Calculated properties

[HSE06] Li₄(BH₄)Cl₃ in P31c, no. 159: calculated band gap = 7.68 eV
[r²SCAN+rVV10] KAlF₄ in Cmcm, no. 63: magnetization M = 0.00 μB per atom
[r2SCAN] LiSc₃O₄ in I4/mmm, no. 139: volume = 10.3 Å3/atom
[r²SCAN+rVV10] SrThBr₆ in Pmma, no. 51 (remark: without LO-TO splitting): highest optical phonon frequency at Γ = 179 cm^-1
[HSE06] zinc-blende BeS: calculated minimum direct band gap = 6.81 eV, density ρ = 2.38 g/cm³, decomposition energy ΔEd (compound minus competing phases) = -1197 meV per atom [expt.: density 2.36 g/cm³ (cubic, 298 K)]
[r²SCAN+rVV10] InCrS₂ in Cm, no. 8: volume = 20.8 Å3/atom
[r²SCAN+rVV10] K₂LiInP₂ in Ibam, no. 72: formation enthalpy = -0.65 eV per atom
[r2SCAN] KSnAsTe in Pca21: density ρ = 4.08 g/cm³, decomposition energy ΔEd (compound minus competing phases) = 36 meV per atom, cohesive energy (E_coh) = 2.89 eV per atom
[r2SCAN] Ti2B2O in P-6m2: formation enthalpy = -1.72 eV per atom
[at 0 K, r²SCAN] Li2CdGeSe4 in Pmn21: maximum rij^S = 3.08 pm/V, max. n³r^S = 38.4 pm/V, clamped n³r/ε in the optimal direction (ε parallel to the applied field) = 4.60 pm/V
[r²SCAN+D4] CdSO₄ in Cmcm, no. 63: volume = 12.9 Å3/atom [expt.: CdSO4 (Pmn21): volume 12.12 Å³/atom (diffraction)]
[r2SCAN] Li₂Ge in P6/mmm, no. 191: volume = 14.8 Å3/atom
[r2SCAN] CuSi3P4 in Pmm2: density ρ = 3.15 g/cm³, cohesive energy (E_coh) = 4.07 eV per atom, D(EF) = 0.191 per eV per atom
[r2SCAN] SnICl in Imma, no. 74: lowest direct bandgap of the r²SCAN bands used as model input = 1.31 eV
[Boltzmann equation in PET-MAD (on a structure that the potential relaxed and DFT didn't)] MgPtB₂O₆ in R-3, no. 148, temperature: 300, grain: 20: phonon mean-free-path at a normalised accumulated thermal conductivity of 0.5 at 300 K (Peierls–Boltzmann equation, ML interatomic potential) = 87.4 nm, average lattice thermal conductivity at 300 K for a grain size of 20 nm (BTE, machine-learning potential) = 5.8 W m-1 K-1
[rev-vdW-DF2] BiTe in P-3m1, no. 164: magnetization M = 0.00 μB per atom
[PBEsol] rock-salt ScBi: ρ(300 K) = 17.9 uOhm cm
[r²SCAN+rVV10] BaPdS₂ in Cmcm, no. 63: total (electronic + ionic) dielectric constant = 20.3
[HSE06 with spin-orbit coupling] GaH₂Br₅ in P1, no. 1: HSE06 Rashba coefficient αR at the VBM = 0.09 eV Å, overall weight of one spin axis in the CB-edge spin texture with the HSE06 hybrid functional = 95 %, direct–fundamental bandgap difference ΔEg in HSE06 with SOC = 0.00 eV, overall single-axis fraction of the VBM spin texture (HSE06) = 65 %, valley splitting Δv of the valence band edge at the HSE06 level = 0.000 meV
[HSE06] Fe2Se3 in Cc: calculated band gap = 1.60 eV
[r2SCAN] CaSn₂F₆ in Pnnm, no. 58: density ρ = 3.85 g/cm³, decomposition energy ΔEd (compound minus competing phases) = 55 meV per atom, cohesive energy (E_coh) = 4.51 eV per atom
[the Bethe-Salpeter equation (on r²SCAN's bands)] Cs₃H(SH)₂ in C2, no. 5: lowest singlet exciton binding energy from the Bethe–Salpeter equation = 0.964 eV, energy of the first bright exciton relative to the lowest singlet exciton = 0.000 meV, energy of the first non-dark singlet exciton relative to the lowest singlet = 0.000 meV, total oscillator strength per unit volume of the lowest-energy bright exciton = 1.17 per nm³, f_osc (first bright exciton, optimal polarization) = 3.5 per nm³, singlet–triplet energy gap ΔEST = 452.1 meV
[r²SCAN+rVV10] UO₂F₂ in R-3m, no. 166: calculated Kane energy at the minimum direct band gap = 0.00 eV
[r2SCAN] LiBe3AlS5 in P1: ε∞ = 4.64, lowest Γ-point optical vibrational wavenumber = 180 cm^-1, highest Γ-point phonon frequency including LO–TO splitting = 633 cm^-1, average frequency of the IR-active modes = 458 cm^-1